Computed values

crystal  space group  case  experimental value  functional  remark  result
(11-20) AuGaTe2 surface  P3m1  6.6 Å film  -  optB88-vdW  doubtful: it includes the strain energy of another functional's geometry  surface energy 0.2 J/m2
CdI2-type platinum(IV) selenide  -  free-standing 2D crystal, 1 layer  PtSe2 (layered 1T, P-3m1): band gap = 1.8 eV (monolayer, scanning tunneling spectroscopy)  r2SCAN+rVV10  -  calculated band gap 1.5 eV